{"compound": "BeCa2As2", "space_group": "Ibam, #72", "system": "temperature: 300", "method": "Boltzmann equation in PET-MAD, on a structure that the potential relaxed and DFT didn't", "relative coherence contribution to the lattice thermal conductivity at 300 K (BTE, machine-learned potential) [%]": 4, "four-phonon scattering fraction for heat-carrying phonons at 300 K (BTE, MLIP) [%]": 10, "mean free path above which phonons carry half of the heat at 300 K (Boltzmann transport, machine-learned potential) [nm]": 19.3}
{"compound": "RbCl3", "space_group": "Pnnm, #58", "method": "r2SCAN+rVV10", "mass density [g/cc]": 2.61, "E_hull (compound itself excluded from the hull) [meV per atom]": 24, "cohesive energy (E_coh) [eV atom⁻¹]": 2.47}
{"compound": "Li2OHF", "space_group": "I4mm, #107", "method": "r2SCAN+rVV10", "ΔHf [eV atom⁻¹]": -2.22}
{"compound": "Sn2GaKO6", "space_group": "C2/m, #12", "method": "r²SCAN", "ΔHf [eV atom⁻¹]": -1.91}
{"compound": "SrCaZnO3", "space_group": "Cmcm", "method": "r²SCAN", "ΔHf [eV atom⁻¹]": -2.50}
{"compound": "rock-salt ZnO", "space_group": "Fm-3m", "method": "HSE", "mean atomic volume [Å³ per atom]": 9.8, "experiment": "ZnO (P63mc): volume = 11.80 Å³/atom (diffraction)"}
{"compound": "AlAu7Cu2PtO2", "space_group": "P3m1, #156", "method": "r2SCAN+rVV10", "ΔHf [eV atom⁻¹]": -0.70}
{"compound": "In3Pt4Pd2Y3", "space_group": "P-3m1, #164", "system": "wavelength: 633, thickness: 10", "method": "GGA-PBEsol", "b* value": 28, "C*": 32, "solar absorptance αs (flat surface) [%]": 31, "visible light transmittance of a film 10 nm thick [%]": 59, "width of the hyperbolic energy window [eV]": 0.00, "reflectance contrast between polarisations at 633 nm [points]": 2}